Simulation summary

1. AlIn3P3Sb (Pm), +1.2% uniaxial strain along [100]: PET-MAD-S 1.6 (machine-learned potential) ΔE vs. the undeformed cell 0.651 meV per atom, longitudinal stress in uniaxial tension (+) or compression (−) 0.665 GPa
2. ordered Hf0.25Zr0.75N (Pmmm, orthorhombic): PBEsol lattice constant a 3.204 Å, b 4.542 Å, lattice parameter c 6.430 Å, density ρ 9.018 g/cm^3, ⟨dNN⟩ 2.256 Å
3. Pt2 Se4 Te2 Ti1 (P-3m1, trigonal): HSE06+D3(BJ) volume per atom 21.3 Å3/atom
4. columbite-type SnO2, biaxially strained by +1.6% in the (001) plane: HSE12 calculated minimum vertical band gap 3.460 eV; vs experimental value: SnO2 (Pbcn): band gap 3.74 eV (film, optical transmission)
5. Al1 B2 Ba1 Ga1 O7 (R3, rhombohedral), uniaxial strain ∥ [11-20]: +2.4%: PBEsol ΔE vs. the undeformed cell 2.976 meV per atom, longitudinal stress in uniaxial tension (+) or compression (−) 2.814 GPa
6. SrGe2Te3 (P-3m1): PBEsol elastic constant C13 35.54 GPa, elastic constant C33 81.43 GPa, elastic constant C44 48.06 GPa, Poisson's ratio νH in the Hill approximation 0.225, longitudinal wave speed cL in a polycrystal 3.931 km s⁻¹, polycrystalline shear wave velocity 2.342 km s⁻¹
7. I3 K1 Li2 (P-4m2, tetragonal), 4 GPa: PBEsol calculated Eg 3.72 eV
8. As2 H2 O6 Zr1 (P-3, trigonal): rVV10 elastic constant C44 35.27 GPa, highest zone-center phonon frequency of the computed cell 2212 cm-1, Poisson's ratio νH in the Hill approximation 0.178